## MoSnO4 (space group Cmmm)
GGA-PBE results
longest distance from O to its first shell of neighbours: 2.092 Å

## SiGe (space group Ama2), uniaxial [010] strain of +1%
Tersoff (force field) results
lowest optical phonon at the zone centre (negative if imaginary): 125.5 cm⁻¹

## Zn$_4$P$_2$S (space group P4/mmm)
MACE-MPA-0 (machine-learned potential) results
formation energy: -0.02 eV/atom

## FeMn (space group P4/mmm)
GGA-PBEsol results
remark: doubtful: the run may have ended in a false, metastable or unconverged electronic or spin state
volume: 10.1 Å³/atom

## Zr$_3$HfSe$_8$ (space group R-3m)
GGA-PBEsol results
formation energy: -1.08 eV/atom

## BaAlSiH (space group P3m1), +2% biaxial strain in the (10-10) plane
GGA-PBE results
energy relative to the unstrained cell: 4.706 meV/atom
mean in-plane stress, positive in tension: 1.861 GPa

## GaAlO$_3$ (space group R-3), (0001) biaxial strain, ε = -1.5%
GGA-PBE results
calculated smallest direct gap: 4.471 eV
measured: GaAlO3 (alloy, R-3c): band gap 6.45 eV (film, XPS energy-loss onset)

## Al2TeSe (space group R3m)
vdW-DF-C09 results
volume: 28.2 Å³/atom

## P$_2$Se$_5$ (space group Fdd2)
HSE06 hybrid DFT results
calculated smallest direct gap: 1.292 eV

## Ti2Nb3VN6 (space group P3m1), +2% biaxial strain in the (0001) plane
PET-OMat-S (machine-learned potential) results
energy relative to the unstrained cell: 5.289 meV/atom
mean in-plane stress, positive in tension: 4.085 GPa

## InAl$_3$ (space group Pm-3m), (111) biaxial strain, ε = -1.5%
GGA-PBE results
density of states within about 0.2 eV of the Fermi level: 0.451 states/eV per atom
mean Fermi velocity: 11.98 10⁵ m/s
energy relative to the unstrained cell: 2.504 meV/atom
mean in-plane stress, positive in tension: -1.614 GPa

## V$_2$HfO$_6$ (space group C2)
PET-OMat-S (machine-learned potential) results
remark: without LO-TO splitting
highest zone-center phonon frequency: 948 cm-1

## Ru$_6$Ge$_2$Si (space group P-6), (0001) biaxial strain, ε = -1%
PET-OMAD-S (machine-learned potential) results
energy relative to the unstrained cell: 3.571 meV/atom
mean in-plane stress, positive in tension: -4.218 GPa

## CdLi$_2$SiTe$_4$ (space group I-4), applied [100]–[001] shear of +2.25%
PW91 results
remark: doubtful: it includes the strain energy of another functional's geometry
energy relative to the unstrained cell: 0.740 meV/atom

## W$_2$HfN$_3$ (space group P-3m1)
GGA-PBE results
density: 15.16 g/cm³
mean distance to the nearest neighbour: 2.183 Å
lattice constant a: 3.082 Å
lattice constant c: 7.829 Å
mean distance from the W site to its 6 nearest neighbours: 2.208 Å

## MoWN$_2$ (space group Pmma)
PET-OMat-S (machine-learned potential) results
volume: 10.1 Å³/atom

## alpha-SnWO$_4$, (010) biaxial strain, ε = -2.4%
HSE06@PBE results
calculated band gap: 1.52 eV
measured: unstrained SnWO4 (α, Pnna): band gap 1.7 eV (approximate)

## ZnMg$_2$O$_3$ (space group P-6m2), (0001) biaxial strain, ε = +1%
r2SCAN meta-GGA results
strain normal to the (0001) plane: -0.769 %

## Zr$_2$HfS$_3$Se$_3$ (space group P3m1)
PET-MAD-S 1.6+D3(BJ) (machine-learned potential) results
elastic constant C44: 9.43 GPa
Poisson's ratio (Hill average): 0.234

## TiTaRu2 (space group Fm-3m)
DFT-LDA results
remark: doubtful
density of states within about 0.2 eV of the Fermi level: 0.802 states/eV per atom

## TiZr$_2$HfO$_8$ (space group Cm), uniaxially strained by +2.25% along [100], zero transverse strain
PET-OMat-S+D3(BJ) (machine-learned potential) results
energy relative to the unstrained cell: 4.356 meV/atom
uniaxial stress, positive in tension: 4.570 GPa

## SnCSi2O8 (space group C2), -0.75% biaxial strain in the (001) plane
GGA-PBEsol results
calculated smallest direct gap: 2.756 eV

## GdCu5 (space group P6/mmm), +2% biaxial strain in the (0001) plane
GGA-PBEsol results
lattice constant a: 5.087 Å
lattice constant c: 3.952 Å
density: 8.905 g/cm³
mean distance to the nearest neighbour: 2.541 Å
shortest distance from Gd to its first shell of neighbours: 2.937 Å
longest distance from Gd to its first shell of neighbours: 3.221 Å
measured: unstrained GdCu5 (P6/mmm): a = 5.01, c = 4.12 Å (diffraction)

## InNaTe$_2$ (space group I4/mcm)
GGA-PBE results
volume: 32.0 Å³/atom
measured: volume 31.53 Å³/atom (diffraction)